Simulation summary

TlAsGe2N4 (space group I-4) by DFT-PBEsol -> lattice parameter a 5.167 Å, unit-cell parameter c 8.293 Å, density 7.209 g/cc, average nearest-neighbor distance 2.005 Å, min. N–1NN distance 1.883 Å, first-shell N bond distance (max.) 1.890 Å
HfReS2Te2 (space group Imm2), -1% biaxial strain in the (001) plane by DFT-PBE -> lattice parameter a 6.823 Å, lattice constant b 8.075 Å, unit-cell parameter c 10.81 Å, density 7.629 g/cc, average nearest-neighbor distance 2.545 Å, min. Hf–1NN distance 2.438 Å
ordered Ge1.5Si1.5N4 (space group P-6), -0.75% biaxial strain in the (0001) plane by DFT-PBEsol -> lattice parameter a 7.804 Å, unit-cell parameter c 3.017 Å, density 4.322 g/cc, average nearest-neighbor distance 1.766 Å, min. Ge–1NN distance 1.829 Å, first-shell Ge bond distance (max.) 1.858 Å
La6PbSn (space group P4/mmm) by DFT-PBE -> lattice parameter a 5.067 Å, unit-cell parameter c 10.15 Å, density 7.386 g/cc, average nearest-neighbor distance 3.567 Å
manganese indium carbide Mn3InC (space group Pm-3m), spins ferromagnetic by DFT-PBEsol -> lattice parameter a 3.866 Å, density 8.380 g/cc, average nearest-neighbor distance 2.093 Å [measured: Mn3InC (Pm-3m): a = 3.997 Å (room-temperature powder XRD)]
ordered Pt2Ge1.5Si1.5 (space group P-6m2) by DFT-PBE -> lattice parameter a 4.021 Å, unit-cell parameter c 12.37 Å, density 10.38 g/cc, average nearest-neighbor distance 2.527 Å, min. Pt–1NN distance 2.480 Å, first-shell Pt bond distance (max.) 2.791 Å
lanthanum ruthenium silicide LaRuSi (space group P4/nmm), -3% biaxial strain in the (001) plane by DFT-PBEsol -> lattice parameter a 4.083 Å, unit-cell parameter c 7.234 Å, density 7.381 g/cc, average nearest-neighbor distance 2.619 Å, min. Ru–1NN distance 2.383 Å, first-shell Ru bond distance (max.) 2.383 Å [measured: unstrained LaRuSi (P4/nmm): a = 4.211, c = 7.078 Å (diffraction)]
manganese aluminum boride MAB phase, +0.5% uniaxial strain along [100] by DFT-PBE -> lattice parameter a 2.907 Å, lattice constant b 11.04 Å, unit-cell parameter c 2.828 Å, density 5.796 g/cc, average nearest-neighbor distance 2.009 Å, min. Al–1NN distance 2.277 Å [measured: Mn2AlB2 (orthorhombic Fe2AlB2-type MAB phase, Cmmm): a = 2.919, b = 11.06, c = 2.901 Å (ceramic, XRD Rietveld refinement, on the paper's own axes)]
beta-TaNO (space group P21/c) by DFT-PBEsol -> lattice parameter a 4.957 Å, lattice constant b 5.028 Å, unit-cell parameter c 5.178 Å, density 11.02 g/cc, average nearest-neighbor distance 2.023 Å, β (conventional cell) 99.82 deg [measured: a = 4.968, b = 5.037, c = 5.185 Å (powder, on the paper's own axes)]
ordered Sc0.8In0.2N (space group I4/m) by DFT-r2SCAN -> lattice parameter a 7.187 Å, unit-cell parameter c 4.536 Å, density 5.169 g/cc, average nearest-neighbor distance 2.215 Å, min. N–1NN distance 2.202 Å, first-shell N bond distance (max.) 2.344 Å
InAl5N5Sb (space group P3m1), +2% biaxial strain in the (0001) plane by DFT-PBEsol -> lattice parameter a 3.231 Å, unit-cell parameter c 18.31 Å, density 4.430 g/cc, average nearest-neighbor distance 1.990 Å, min. Sb–1NN distance 2.894 Å, first-shell Sb bond distance (max.) 3.338 Å
fresnoite (Ba2TiSi2O8) by DFT-r2SCAN -> lattice parameter a 8.554 Å, unit-cell parameter c 5.215 Å, density 4.410 g/cc, average nearest-neighbor distance 1.790 Å, min. Ti–1NN distance 1.699 Å, first-shell Ti bond distance (max.) 1.699 Å [measured: a = 8.52, c = 5.21 Å (diffraction), density 4.43 g/cm³ (fresnoite)]